Computed values

| compound | space group | case | functional | volume [Å³/atom] | lab value |
|---|---|---|---|---|---|
| 4H-elemental silicon | - | (11$\bar{2}$0)-plane biaxial strain: +2% | modified Tersoff (force field) | 20.6 | unstrained Si (Fd-3m): volume 20.02 Å³/atom (diffraction) |
| cubic TiNF (titanium nitride fluoride) | #216 | - | r2SCAN meta-GGA | 9.8 | - |
| tetragonal Co$_{2}$ZrSi$_{2}$ | #139 | (001)-plane biaxial strain: -2% | SevenNet-l3i5 (machine-learned potential) | 13.3 | - |
| tetragonal Mo$_{2}$CuNiAl$_{8}$ | #123 | (100)-plane biaxial strain: -2.4% | EAM (force field) | 20.0 | - |
| rhombohedral ordered GaP$_{0.25}$As$_{0.5}$Sb$_{0.25}$ | #160 | (0001)-plane biaxial strain: +2% | GFN1-xTB (tight binding) | 25.5 | - |
| tetragonal La$_{2}$TiRuO$_{6}$ | #123 | under 8 GPa pressure | SevenNet-l3i5 (machine-learned potential) | 12.1 | - |
| tetragonal YSc$_{2}$AlN$_{4}$ | #139 | - | PET-OMAD-S (machine-learned potential) | 11.4 | - |
| tetragonal ordered InP$_{0.5}$As$_{0.5}$ | #115 | - | GGA-PBE | 28.0 | - |
| α-GaPO4 | P3121 | -1.2% biaxial strain in the (0001) plane | GGA-PBE | 13.3 | unstrained GaPO4 (P3121): volume 12.60 Å³/atom (173 K, diffraction) |
| rocksalt hafnium(IV) carbide | - | - | PET-OMAD-S (machine-learned potential) | 12.2 | - |
| hexagonal Ru$_{3}$Co | #187 | (0001)-plane biaxial strain: +1% | PET-OMat-S (machine-learned potential) | 13.3 | - |
| monoclinic SbNb$_{2}$AsO$_{10}$ | #6 | - | GGA-PBE | 13.5 | - |